{"compound": "rocksalt aluminium nitride", "method": "PET-OMAD-S (machine-learned potential)", "cell volume per atom [Å³ per atom]": 8.3, "experimental value": "AlN (P63mc): volume = 10.43 Å³/atom (diffraction)"}
{"compound": "ZrSi₂ (zirconium disilicide)", "space_group": "Fddd, no. 70", "method": "PBE", "density of states within about 0.2 eV of the Fermi energy [states/eV per atom]": 0.335}
{"compound": "ordered AlP₀.₇₅As₀.₂₅", "space_group": "P-4m2, no. 115", "method": "GFN1-xTB (tight binding)", "min. optical phonon freq. at Γ (imag. as negative) [cm-1]": 75.59}
{"compound": "TaRuN", "space_group": "P4/nmm", "method": "revTPSS", "density of states within about 0.2 eV of the Fermi energy [states/eV per atom]": 0.650}
{"compound": "CuBr (copper monobromide)", "space_group": "P6₃mc, no. 186", "system": "on the lattice of CuCl", "method": "GFN1-xTB (tight binding)", "harmonic average of the effective mass of holes over crystal directions [m₀]": 1.387, "experimental value": "unstrained CuBr (F-43m): hole mass = 1.4 m_e (from emission band temperature shift, exciton-electron collision emission)"}
{"compound": "SiC", "space_group": "P-6m2", "method": "PBEsol", "calculated energy band gap [eV]": 0.38, "experimental value": "SiC (6H, P63mc): band gap = 2.86 eV (300 K)"}
{"compound": "TiMoC", "space_group": "R3m", "method": "r²SCAN", "cell volume per atom [Å³ per atom]": 12.7}
{"compound": "TiTaW₂", "space_group": "Cmm2, no. 35", "method": "PBE", "calculated energy band gap [eV]": 0.00}
{"compound": "NaN3", "space_group": "C2/m", "method": "vdW-DF-C09", "calculated energy band gap [eV]": 3.88}
{"compound": "B1 strontium monoselenide", "method": "PBEsol", "remark": "without LO-TO splitting", "maximum zone-center phonon frequency (no LO-TO splitting) [cm-1]": 137, "experimental value": "zone-centre TO phonon = 141 cm⁻¹"}
{"compound": "H2CdO2", "space_group": "P-3m1", "method": "PBE+D3(BJ)", "elastic tensor component C13 [GPa]": 22.61, "elastic tensor component C33 [GPa]": 54.43, "elastic tensor component C44 [GPa]": 17.52, "Poisson's ratio from the Hill-averaged bulk and shear moduli": 0.291}
{"compound": "2H-SnS2", "space_group": "P-3m1", "system": "-0.8% biaxial strain in the (0001) plane", "method": "PBE+D3", "cell volume per atom [Å³ per atom]": 23.4}
{"compound": "TiSiRu₂", "space_group": "P4/mmm, no. 123", "method": "PBEsol", "cell volume per atom [Å³ per atom]": 13.1}
{"compound": "PbZnS₂", "space_group": "P-4m2, no. 115", "method": "BLYP", "harmonic average of the effective mass of holes over crystal directions [m₀]": 0.670, "elastic tensor component C11 [GPa]": 56.07, "elastic tensor component C12 [GPa]": 25.97, "elastic tensor component C13 [GPa]": 38.29, "elastic tensor component C33 [GPa]": 69.03}
{"compound": "hexagonal hafnium diboride", "system": "at 7.5 GPa", "method": "PBEsol", "cell volume per atom [Å³ per atom]": 9.5, "experimental value": "HfB2 (P6/mmm) at ambient pressure: volume = 9.90 Å³/atom (diffraction)"}
{"compound": "In2AlP3", "space_group": "Imm2", "method": "revTPSS", "average electron effective mass [m₀]": 0.12}
{"compound": "ScPt", "space_group": "Pm-3m, no. 221", "system": "on the lattice of ScCu", "method": "PBEsol", "calculated energy band gap [eV]": 0.00, "experimental value": "unstrained ScPt (CsCl type, Pm-3m): band gap = 0 eV (a metal, no gap)"}
{"compound": "InGaAlAs3", "space_group": "Imm2", "method": "PBEsol", "longitudinal sound velocity vl (polycrystalline) [km s⁻¹]": 4.769, "transverse wave speed cT in a polycrystalline solid [km s⁻¹]": 2.670, "Debye temperature ΘD from the average sound velocity [K]": 304.6}
{"compound": "ordered Sc₀.₅In₀.₅N", "space_group": "P4/mmm, no. 123", "system": "1 + 1 superlattice", "method": "PBEsol", "cell volume per atom [Å³ per atom]": 11.9}
{"compound": "Li₂O (dilithium oxide)", "space_group": "Fm-3m, no. 225", "system": "at 3 GPa", "method": "rigid-ion Morse (force field)", "cell volume per atom [Å³ per atom]": 8.1, "experimental value": "Li2O (Fm-3m) at ambient pressure: volume = 8.18 Å³/atom (diffraction)"}
{"compound": "A15 V₃Ir", "method": "SevenNet-0 (machine-learned potential)", "cell volume per atom [Å³ per atom]": 13.7, "experimental value": "volume = 13.70 Å³/atom (diffraction)"}
{"compound": "NiAs-type NiTe", "space_group": "P63/mmc", "method": "PET-OMat-S (machine-learned potential)", "elastic tensor component C44 [GPa]": 31.93, "Poisson's ratio from the Hill-averaged bulk and shear moduli": 0.339, "longitudinal sound velocity vl (polycrystalline) [km s⁻¹]": 4.047, "transverse wave speed cT in a polycrystalline solid [km s⁻¹]": 1.997, "Debye temperature ΘD from the average sound velocity [K]": 252.8}
{"compound": "wurtzite zinc telluride", "method": "PET-OMAD-S (machine-learned potential)", "modulus of rigidity (Hill average) [GPa]": 23.25, "polycrystalline Young's modulus (Hill) [GPa]": 60.09, "E − EZB [meV/atom]": 3.33, "Poisson's ratio from the Hill-averaged bulk and shear moduli": 0.292, "longitudinal sound velocity vl (polycrystalline) [km s⁻¹]": 3.723, "transverse wave speed cT in a polycrystalline solid [km s⁻¹]": 2.016, "experimental value": "ZnTe (F-43m): shear modulus = 23.4 GPa, Young's modulus = 61.3 GPa (bulk sample, nanoindentation), Poisson's ratio = 0.31, longitudinal speed of sound = 3.8 km/s (298 K)"}
{"compound": "YLuP₂O₈", "space_group": "I-4m2, no. 119", "method": "PBE", "average electron effective mass [m₀]": 0.49}